Calculated properties

At the SevenNet-0 (machine-learned potential) level, Rh2O3(II)-type Fe2O3 (Pbcn) (-0.75% biaxial strain in the (100) plane) shows an average volume per atom of 10.2 A^3/atom. In the lab, unstrained Fe2O3 (R-3c) shows a volume of 10.04 Å³/atom (diffraction).

At the PBEsol level, RhCo₂Ni (Pmm2, #25) (+1.5% biaxial strain parallel to (001), zero out-of-plane strain) shows a density of states N(E) averaged over approximately EF ± 0.2 eV of 1.024 states/eV per atom, an average electron speed at the Fermi level of 2.814 10⁵ m/s, a spin polarisation near the Fermi level of -39.60 %, a maximum local spin moment of 1.803 μ_B, a magneto-crystalline anisotropy energy per atom (positive values indicate an easy axis) of -0.010 meV per atom and a magnetocrystalline anisotropy energy density (positive for an easy axis) of -0.137 MJ/m³.

According to PBEsol, MnPtFe6 (P-6m2) (remark: doubtful) has a lowest zone-center optical phonon frequency (negative if imaginary) of 132.5 cm-1.

According to r2SCAN, Nb₃Cu (Cmmm, #65) has a density of states N(E) averaged over approximately EF ± 0.2 eV of 0.770 states/eV per atom, an average electron speed at the Fermi level of 4.365 10⁵ m/s, a Hill shear modulus of 47.84 GPa, a Hill-averaged Young's modulus of 131.2 GPa, a Poisson's ratio (Voigt–Reuss–Hill average) of 0.371 and a polycrystalline longitudinal sound velocity of 5.206 km/s.

According to rVV10, C₁₈H₁₄N₂O₂Se₂ (P2₁/c, #14) has a bulk modulus B0 of 17 GPa.

At the r2SCAN level, ZrSi2 (Cmcm) shows a ΘD (elastic) of 581.3 K. In experiments on ZrSi2 (Cmcm), the Debye temperature is 678 K.

At the HSE06 level, Au₂HgSiS₃Se (Cm, #8) (remark: doubtful: it includes the strain energy of another functional's geometry) shows a formation energy per atom of -0.24 eV per atom.

At the HSE06 level, AgCuAl₂S₄ (I4̄2m, #121) ((001) biaxial strain, ε = +0.5%) shows a cell parameter a of 5.320 Å, a c of 11.28 Å, a density ρ of 3.680 g/cc, an average distance from each atom to its closest neighbor of 2.317 Å, a shortest Al nearest-neighbour distance of 2.279 Å and a largest Al–ligand distance in the first coordination shell of 2.279 Å.

According to HISS, CH₄N₂O (P2₁2₁2, #18) has an electron band mass of 1.01 m_0.

According to optB88-vdW, famatinite-type Cu₃SbSe₄ ([001] axis strained by +2%, remaining dimensions unchanged) has a density of states N(E) averaged over approximately EF ± 0.2 eV of 0.331 states/eV per atom.

At the HSE06 level, AgZnAsO₄ (I4̄, #82) shows a formation energy per atom of -1.19 eV per atom.

According to r2SCAN, palladium sulfide (P6₃/mmc, #194) ((0001) biaxial strain, ε = +2%) has a lowest zone-center optical phonon frequency (negative if imaginary) of 71.88 cm-1.

According to r2SCAN-L, HgTe (F-43m) (-1% biaxial strain in the (110) plane) has an average volume per atom of 36.1 A^3/atom. In the lab, unstrained HgTe (F-43m) shows a volume of 33.50 Å³/atom (diffraction).

At the HSE06 level, Ir₇Pd₂ (P3̄1m, #162) shows an average volume per atom of 14.1 A^3/atom.

According to LAK, Ta₂MoGe₂Si₄ (C2, #5) (at 6 GPa) has a density of states N(E) averaged over approximately EF ± 0.2 eV of 0.277 states/eV per atom.

At the PBEsol level, Al₂TaC₂ (C2/c, #15) shows a density of states N(E) averaged over approximately EF ± 0.2 eV of 0.261 states/eV per atom, a Hill shear modulus of 80.74 GPa, a Hill-averaged Young's modulus of 210.6 GPa, a Poisson's ratio (Voigt–Reuss–Hill average) of 0.304, a polycrystalline longitudinal sound velocity of 6.232 km/s and an isotropic aggregate VS of 3.307 km/s.

At the LDA level, Ta5Ag3 (C2/m) (remark: doubtful: it includes the strain energy of another functional's geometry) shows a formation energy per atom of 0.38 eV per atom.

At the PBEsol level, CsCdBiBr6 (P312) (remark: without LO-TO splitting) shows a highest-frequency Γ mode without LO–TO splitting of 162 cm-1.

According to r2SCAN, Cd₆HgS₇ (R3m, #160) has a computed Eg^dir of 0.997 eV.

According to LDA, B₂ClBr₅ (Pm, #6) (remark: doubtful: it includes the strain energy of another functional's geometry) has a formation energy per atom of -0.77 eV per atom.

According to PBEsol, Mn2Co3Zn (P-3m1) has an average volume per atom of 11.0 A^3/atom.

At the rigid-ion Morse (force field) level, NiAs-type barium oxide (P6₃/mmc, #194) (at 8 GPa) shows an average volume per atom of 18.7 A^3/atom.

At the r2SCAN level, Sn₂GeC (I4̄2d, #122) shows a formation energy per atom of 0.50 eV per atom.

According to HSE06, AlRuNi₂C (P4/mmm, #123) has an average volume per atom of 11.1 A^3/atom.

At the LMBJ level, Cu2MoTe4 (I-42m) shows an electron band mass of 0.68 m_0.

At the HSE06 level, NaLi₂Rh₃Te₆ (R3̄, #148) shows a density ρ of 6.642 g/cc, an average distance from each atom to its closest neighbor of 2.756 Å, a cell parameter a of 6.988 Å, a c of 19.71 Å and an average of the 6 shortest interatomic distances from the Te site of 2.864 Å.

At the LDA level, LaYAgAl (P4mm, #99) shows a density of states N(E) averaged over approximately EF ± 0.2 eV of 0.789 states/eV per atom and an average electron speed at the Fermi level of 2.904 10⁵ m/s.

At the PBEsol level, Cu₂HgSnSSe₃ (Cm, #8) (ε_[001] = -1%, uniaxial) shows a computed band gap of 0.00 eV.

According to r2SCAN, In₄Ga₂Sb₃As₃ (P4̄m2, #115) has a Hill shear modulus of 28.00 GPa, a Hill-averaged Young's modulus of 71.38 GPa, an elastic stiffness constant C11 of 94.17 GPa, an elastic stiffness constant C12 of 23.40 GPa, an elastic stiffness constant C13 of 39.98 GPa and an elastic stiffness constant C33 of 80.33 GPa.

At the PET-OMat-S+D3(BJ) (machine-learned potential) level, AgAuS (P1) (P1 order with 62% unlike pairs) shows a bulk modulus B0 of 42 GPa.

According to r2SCAN, SnCd5Se3TeS2 (Cm) (+1.5% shear strain between [010] and [100]) has a density of states N(E) averaged over approximately EF ± 0.4 eV of 0.062 states/eV per atom, a strain-induced change in total energy of 0.531 meV per atom and a τ of 0.468 GPa.

At the PBEsol level, PbTi₂SnO₆ (Amm2, #38) (ε_[100] = -1.5%, uniaxial) (remark: doubtful) shows a direction-averaged hole mass mh (harmonic mean) of 0.530 m_0.